formula & space group & system & lab value & functional & remark & result \\
\hline
HfZrO4 & P-4m2 & - & Hf0.5Zr0.5O2 (orthorhombic Pca2_1 (ferroelectric), Pca21): static permittivity = 32 (film, 10 nm, 300 K, capacitance-electric field measurement) & PBE & doubtful & static dielectric constant 137.8 \\
Co$_3$Pd & Imm2 & -1.2% equibiaxial strain in (010) & - & PBEsol & - & density of states within about 0.2 eV of the Fermi level 0.896 states/eV per atom; mean Fermi velocity 3.333 10⁵ m/s; spin polarisation near the Fermi level -69.35 %; largest spin moment on one atom 1.730 μB; energy relative to the unstrained cell 5.259 meV/atom; mean in-plane stress, positive in tension -6.054 GPa \\